DFT results

[r2SCAN] Zr₂Be₂Tl(1 1 1) surface [Cmmm]: work function = 4.17 eV
[HSE06] monoclinic In₂Ge₂O₇: calculated band gap = 3.88 eV; vs experiment: band gap 4.43 eV
[r2SCAN] Ba₃In₂P₄ [C2/c]: lattice thermal conductivity in its best direction at 300 K by the Boltzmann equation in r2SCAN = 1.47 W/(m K)
[r2SCAN] NbMoB [Cmcm], (130) surface: surface energy = 3.50 J/m²
[r2SCAN] wurtzite-derived orthorhombic ZnSnN₂ [Pna2₁]: calculated least direct gap = 0.53 eV
[r2SCAN] YNi₃(101̄1) surface [R3̄m]: work function = 3.13 eV
[r2SCAN] Zr₅Cd₃ [P4/mmm]: calculated band gap = 0.00 eV
[r2SCAN+rVV10] CaMgF₄ [Cmc2₁]: density = 3.21 g/cm³, energy above competing phases = 63 meV/atom, cohesive energy = 5.28 eV/atom
[Boltzmann equation in PET-MAD, on a structure that the potential relaxed and DFT didn't] CaMg₂F₆ [P3̄1m], temperature: 300: share of the lattice thermal conductivity that is tunnelling between modes at 300 K by the Boltzmann equation in a learned potential = 5.90 %, share of the heat-carrying phonons' scattering that is by four-phonon collisions at 300 K by the Boltzmann equation in a learned potential = 6.5 %, free path beyond which half of the heat is carried at 300 K by the Boltzmann equation in a learned potential = 17.7 nm, lattice thermal conductivity along a at 300 K by the Boltzmann equation in a learned potential = 9.25 W/(m K), lattice thermal conductivity along b at 300 K by the Boltzmann equation in a learned potential = 9.25 W/(m K), lattice thermal conductivity along c at 300 K by the Boltzmann equation in a learned potential = 6.38 W/(m K)
[r2SCAN] Y₃Co₂Ge₇ [Cmmm]: volume = 18.1 Å³ per atom
[r2SCAN] Zn₂MnTa₂O₈ [C2/c]: volume = 11.5 Å³ per atom; vs experiment: volume 11.48 Å³/atom (diffraction)
[Boltzmann equation in r2SCAN+rVV10] CuAu-ordered GaAlAs₂: share of the lattice thermal conductivity that is tunnelling between modes at 300 K by the Boltzmann equation in r2SCAN = 0.07 %, ratio of the best direction's lattice thermal conductivity to the worst's at 300 K by the Boltzmann equation in r2SCAN = 1.15, lattice thermal conductivity in its worst direction at 300 K by the Boltzmann equation in r2SCAN = 39.51 W/(m K), mean width of the phonons, as a share of their frequency, at 300 K by the Boltzmann equation in r2SCAN = 0.34 %, mean lattice thermal conductivity at 300 K by the Boltzmann equation in r2SCAN = 43.37 W/(m K); vs experiment: Al0.5Ga0.5As (alloy, F-43m): thermal conductivity 11 W/(m K) (alloy)